Cd2Zn2Se3Te in C2
functional: B1WC
calculated min. direct gap: 1.579 eV

γ-Ba4Ta2O9 in P63/m
functional: r2SCAN+rVV10
calculated min. direct gap: 4.533 eV

GeAt2 in P63mc
functional: DSH
calculated min. direct gap: 1.953 eV

C2H12F6N2Si (methylammonium hexafluorosilicate) in C2/c, pressurized to 3 GPa
functional: evGW0@r2SCAN
calculated min. direct gap: 11.88 eV

InGa4P2As3 in Imm2, -4.5% (001) biaxial strain, out-of-plane dimension fixed
functional: r2SCAN+rVV10
calculated min. direct gap: 1.464 eV

C3H6N8O6 in P-1, pressurized to 2 GPa
functional: LDA
calculated min. direct gap: 1.631 eV

SnZrS2Se2 in C2/m
functional: r2SCAN+D3(BJ)
remark: doubtful: the gap is so narrow that the bands may be crossed or inverted
calculated min. direct gap: 0.697 eV

Ca3NbN3 in Cmcm
functional: vdW-DF-cx
calculated min. direct gap: 0.828 eV

Cu2GeS3 in Imm2, +0.5% biaxial strain in the (001) plane
functional: HSE06
remark: doubtful
calculated min. direct gap: 0.673 eV
lab value: unstrained Cu2GeS3 (Cc): band gap 1.59 eV (exciton photoluminescence)

C2H18CdN2O12S2 in P-1, under biaxial strain of +0.8% in the (001) plane
functional: r2SCAN+D3(BJ)
calculated min. direct gap: 5.522 eV

C24H16F4I2N2 in P-1, +2.4% strain along the [010] axis, no transverse cell relaxation
functional: RS-DDH
calculated min. direct gap: 5.451 eV

Lu2Ge2O7 (lutetium pyrogermanate) in P43212
functional: DSH
calculated min. direct gap: 7.346 eV

Hg2Zn5S7 in I-4m2, -3% biaxial strain in the (001) plane
functional: DD-PBE0
calculated min. direct gap: 1.703 eV

CaSnO3 in R-3, +1.5% shear strain between [1-100] and [11-20]
functional: BEEF-vdW
calculated min. direct gap: 3.529 eV

NaCuZrSe3 in Cmcm, at the lattice parameters of NaCuZrS3
functional: r2SCAN
calculated min. direct gap: 0.282 eV
lab value: NaCuZrSe3 (Pnma): optical gap 1.0 eV (at an unstated temperature, by diffuse reflectance, on a powder)

ZnAl2SnN4 in Pm, under biaxial strain of +2% in the (001) plane
functional: r2SCAN
calculated min. direct gap: 1.131 eV